Computed values

Crystal & Symmetry & System & Theory & Remark & Theoretical minimum direct energy gap [eV] & experimental value \\
\hline
SnTiPb2O6 & Amm2, #38 & - & PBEsol & - & 2.198 & - \\
BeNaAs & P63/mmc, #194 & started as P63mc & PBE & - & 1.338 & - \\
SnSi5C6 & Pm, #6 & +0.75% biaxial strain in the (001) plane & PBE0@PBE & - & 2.675 & - \\
HfSSe & P3m1, #156 & at 1 GPa & GW (G0W0 from PBE) & - & 2.326 & - \\
CaLiBr3 & Pm-3m, #221 & - & r2SCAN & - & 4.045 & - \\
Si2Bi3PO14 & P1, #1 & - & PBEsol & - & 0.680 & - \\
TiHfO4 & P-4m2, #115 & at 12 GPa & GW (G0W0 from PBE) & - & 4.120 & - \\
BN & - & two-dimensional crystal, -0.75% biaxial strain in its plane & HSE06@PBE & - & 6.188 & - \\
V2CdO6 & C2/m, #12 & - & PBEsol+U & - & 2.704 & - \\
NaPF4 & R-3m, #166 & - & r2SCAN & - & 3.412 & - \\
LiSbZr2O6 & P4/mmm, #123 & - & PBE & - & 2.055 & - \\
Ga4ZnCdO8 & F-43m, #216 & - & MS2 & - & 2.174 & - \\
n = 3 Ruddlesden–Popper Ti3Sr4O10 & - & +1.6% uniaxial strain along [100], other dimensions held & PBEsol & - & 2.114 & - \\
ZrHfS4 & - & two-dimensional crystal & HSE06@PBE & - & 2.235 & - \\
TeO2 & P212121 & - & PBE+D3(BJ) & - & 3.039 & TeO2 (alpha-TeO2 (paratellurite), P41212): smallest direct gap = 3.79 eV (powder, diffuse reflectance spectroscopy) \\
GaIn3N4 & Pm, #6 & +0.8% uniaxial strain along [010] & LDA & - & 0.176 & - \\
AgTlI2 & P4/mmm, #123 & - & LDA & doubtful: the gap is so narrow that the bands may be crossed or inverted & 1.099 & - \\
Al3Ga4PAs6 & R3m, #160 & at 1.5 GPa & PBEsol & - & 0.864 & - \\
3C-GeC & - & +3.6% uniaxial strain along [111] & PBE & - & 2.633 & - \\
TaYO4 & P-4m2, #115 & - & LDA & - & 2.744 & TaYO4 (C2/c): band gap = 5.0 eV (transmittance) \\
Al2YLaO6 & P4/mmm, #123 & +0.8% uniaxial strain along [001] & PBE0@PBE & - & 5.680 & - \\
6H-SiC & P63mc & started as P63mc & PBE & - & 3.354 & SiC (cubic, F-43m): smallest direct gap = 6.0 eV (300 K) \\
SiGe & Imm2, #44 & - & PBE & doubtful: the gap is so narrow that the bands may be crossed or inverted & 0.160 & - \\
In3ScO6 & R3, #146 & - & r²SCAN+rVV10 & - & 2.903 & - \\
AlGaPSb & R3m, #160 & - & PBE & - & 0.330 & - \\
scheelite-type MoCaO4 & - & -1.5% biaxial strain in the (001) plane, other dimensions held & HSE06@PBE & - & 5.260 & unstrained MoCaO4 (tetragonal scheelite, I41/a): band gap = 3.79 eV (powder, UV-vis diffuse reflectance) \\
HgCaMg2O4 & R3m, #160 & - & r2SCAN & - & 1.727 & - \\
Se & P3121 & -1.6% biaxial strain in the (0001) plane & PBE+D3 & - & 0.446 & unstrained Se (P3221): smallest direct gap = 1.95 eV (at an unstated temperature) \\
AlIn2YO6 & R3, #146 & on the lattice of ScIn2AlO6 & B3LYP & - & 5.104 & - \\
Ca5OS4 & I4/mmm & - & LAK & - & 2.882 & - \\
TiLa2PbO6 & R-3, #148 & - & HSE06 & - & 3.229 & - \\
ZnSe & F-43m, #216 & on the lattice of ZnS & HSE06@PBE & - & 3.153 & unstrained ZnSe (wurtzite, P63mc): band gap = 2.8 eV \\